{"formula": "Na2Te (010) surface", "sg": "Pnma", "case": "4.8 Å thick layer", "xc": "PBE0@PBE", "electron affinity (EA) [eV]": 1.6}
{"formula": "ZnMg3O4 (010) surface", "sg": "C2/m", "case": "4.5 Å thick layer", "xc": "PET-OMAD-S+D3(BJ) (machine-learned potential)", "γ_surf [J/m^2]": 2.7}
{"formula": "Cd5S2Se2Te", "sg": "I-4m2", "case": "(100) surface, 8.6 Å film", "xc": "SevenNet-0 (machine-learned potential)", "γ_surf [J/m^2]": 0.2}
{"formula": "Al3GaSb4", "sg": "P3m1", "xc": "MACE-MPA-0 (machine-learned potential)", "volume per atom [Å³ per atom]": 30}
{"formula": "GeSiO4", "sg": "P2/c", "xc": "r²SCAN", "computed E_g (direct) [eV]": 4.199}
{"formula": "NbMoCN", "sg": "P63mc", "case": "(11-20) surface, 4.4 Å film", "xc": "GGA-PBE", "mean density of states in a window of roughly ±0.2 eV centred on E_F [states/eV per atom]": 0.744}
{"formula": "ZrHf3O8", "sg": "Amm2", "case": "Nb on the Hf site (Nb(Hf)) (site 1 of 2), substituted fraction x = 1/6", "xc": "GGA-PBEsol", "computed largest energy gap near the Fermi level [eV]": 3.403, "computed gap between the highest occupied and lowest unoccupied levels [eV]": 0.000}
{"formula": "PbGeSi10", "sg": "P1", "xc": "GGA-PBE", "volume per atom [Å³ per atom]": 22}
{"formula": "Al2Ga2PSb3", "sg": "Amm2", "case": "neutral P interstitial, 32-atom cell, from the pure elements", "xc": "PET-OMat-S+D3(BJ) (machine-learned potential)", "formation enthalpy [eV]": 1.4}
{"formula": "MoWSi4", "sg": "Imma", "case": "Ga on the Si site (Ga(Si)) (next to 3 Mo, 5 Si and 2 W), substituted fraction x = 1/24", "xc": "GGA-PBEsol", "remark": "doubtful", "mean density of states in a window of roughly ±0.4 eV centred on E_F [states/eV per atom]": 0.152}
{"formula": "InGaAl2P4", "sg": "Pm", "case": "Ge substituting for P (next to 1 Al, 2 Ga and 1 In), 12.5% Ge", "xc": "GGA-PBE", "unit-cell parameter a [angstrom]": 6.986, "lattice parameter b [angstrom]": 3.995, "length of lattice vector c [angstrom]": 6.864, "mean dopant-site bond length (CN = 4) [angstrom]": 2.491, "relative change in volume per atom [%]": 1.726}
{"formula": "Ti2PbBaO6", "sg": "I4mm", "xc": "GGA-PBEsol", "volume per atom [Å³ per atom]": 13}
{"formula": "SnGe3", "sg": "P6_3mc", "case": "Al on the Sn site (Al(Sn)), 25% Al substitution", "xc": "optB88-vdW", "mean density of states in a window of roughly ±0.4 eV centred on E_F [states/eV per atom]": 0.181}
{"formula": "HgKSb", "sg": "P6_3/mmc", "xc": "GGA-PBEsol", "unit-cell parameter a [angstrom]": 4.802, "volumetric mass density [g/cm^3]": 5.968, "mean nearest-neighbor separation [angstrom]": 3.097, "min. internuclear distance [angstrom]": 2.772, "measured": "a = 4.78, c = 10.22 Å (powder diffraction)"}
{"formula": "Sn4PbTe5 (110) surface", "sg": "I4/mmm", "case": "6.4 Å thick layer", "xc": "RPBE", "γ_surf [J/m^2]": 0.1}
{"formula": "ZrNbBSi", "sg": "R3m", "case": "(11-20) surface, 3.4 Å film", "xc": "GGA-PBE", "remark": "doubtful: the gap is so narrow that the bands may be crossed or inverted", "computed E_g (direct) [eV]": 0.045}